Simulation summary

When SiSSe (P21/c) is calculated with rMS-RPBEl (remark: doubtful), the conduction-band effective mass is 0.90 m_0.
We ran DFT (r2SCAN) on ScPt6Zn (P4/mmm) and found that its unit cell dimension a is 3.948 Å, its c-axis length is 7.828 Å, its density ρ is 17.44 g/cm3 and its mean nearest-neighbour (NN) spacing is 2.760 Å.
When MnFe3 (P6_3/mmc) is calculated with OFR2, the electronic DOS in a window of about ±0.2 eV centered on the Fermi energy is 1.115 states/eV per atom and the maximum site-projected spin moment is 0.000 μB.
We ran DFT (r2SCAN) on BaAg2 (P6/mmm) and found that its electronic DOS in a window of about ±0.2 eV centered on the Fermi energy is 0.380 states/eV per atom, its average Fermi velocity is 6.132 10⁵ m/s, its VRH shear modulus G is 15.87 GPa, its Hill Young's modulus EH is 41.65 GPa, its C11 is 69.35 GPa and its C12 is 39.29 GPa.
When Ta11Cr (Cmmm) is calculated with DFT-PBEsol, the cell volume per atom is 17.1 A^3/atom.
When K2Ga2IBr5 (P1) is calculated with DFT (r2SCAN), the cell volume per atom is 34.8 A^3/atom.
We ran TPSSh on Mg2PbZnTe4 (Pm) (+1.5% [100] uniaxial strain) and found that its computed VBM–CBM gap is 1.20 eV.
We ran DFT-PBEsol on Y4Co4InGa (C2) (spins ferromagnetic) and found that its cell volume per atom is 18.4 A^3/atom.
We ran vdW-DF-cx on Ta4Nb3 (P6/mmm) and found that its electronic DOS in a window of about ±0.2 eV centered on the Fermi energy is 1.027 states/eV per atom.
We ran DFT-PBEsol on BaZn2O3 (Immm) and found that its B0 is 126 GPa.
When ordered Mg0.25Cd0.75O (Cmmm) (ordered Imma structure) is calculated with r²SCAN+D4, the computed VBM–CBM gap is 0.53 eV.
When CH3Cl3Sn (Pnma) (at a pressure of 6 GPa) is calculated with r²SCAN+D3(BJ), the unit cell dimension a is 5.920 Å, the lattice constant b is 8.521 Å, the c-axis length is 9.308 Å, the density ρ is 3.397 g/cm3, the mean nearest-neighbour (NN) spacing is 1.680 Å and the shortest bond length from C to its first coordination sphere is 1.078 Å. Measurements on CH3Cl3Sn (Pnma) find a = 6.411, b = 9.564, c = 10.637 Å (293 K, diffraction, on the paper's own axes).
When Ca2MgPt4Al3 (P-4m2) is calculated with DFT (r2SCAN) (remark: doubtful), the unit cell dimension a is 4.198 Å and the c-axis length is 10.73 Å.
When Mg6Rh8ZnCd (Cmmm) is calculated with MACE-MPA-0 (machine-learned potential), the B0 is 113 GPa.
We ran DFT (LDA) on La4NiO8 (Cmmm) ([010], [001] shear strain component = +3%) and found that its computed minimum direct band gap is 0.828 eV.
When TiNi5 (C2/m) is calculated with PET-OMat-S (machine-learned potential) (remark: without LO-TO splitting), the highest-frequency Γ mode without LO–TO splitting is 274 1/cm.
When Sr2Pt4SnGeSi2 (P-4m2) is calculated with hybrid DFT (HSE06), the electronic DOS in a window of about ±0.2 eV centered on the Fermi energy is 0.334 states/eV per atom.
When SeOCl2 (Pca2_1) is calculated with revTPSS (remark: doubtful), the directionally averaged hole effective mass (harmonic mean) is 2.835 m_0.
When Mn4Co8ZnIn3 (Pm-3m) (-0.5% equibiaxial strain in (110)) is calculated with DFT (r2SCAN), the magnetization M is 1.43 μB per atom.
We ran DFT (r2SCAN) on Mo3Cr2 (P4/mmm) (+1.2% uniaxial strain along [001]) and found that its unit cell dimension a is 3.026 Å, its c-axis length is 15.35 Å, its density ρ is 9.257 g/cm3, its mean nearest-neighbour (NN) spacing is 2.624 Å, its shortest bond length from Mo to its first coordination sphere is 2.614 Å and its maximum first-shell Mo–neighbour separation r_max is 3.296 Å.
When BaAs (P-6m2) is calculated with hybrid DFT (HSE06), the computed VBM–CBM gap is 0.86 eV.
When Al6AsP5 (Cm) ([001] axis strained by +2%, remaining dimensions unchanged) is calculated with HSE06@PBE, the computed VBM–CBM gap is 2.19 eV.
We ran MS0 on Pb3CdS4 (Pmm2) (remark: doubtful: it includes the strain energy of another functional's geometry) and found that its ΔHf is -0.48 eV/atom.
We ran rev-vdW-DF2 on Mo2VReTe8 (Imm2) and found that its conduction-band effective mass is 0.86 m_0.